elpasolite CrCs2F6K
functional: MACE-MPA-0 (machine-learned potential)
V/N: 19.9 Å^3/atom
experimental value: volume 18.25 Å³/atom (diffraction)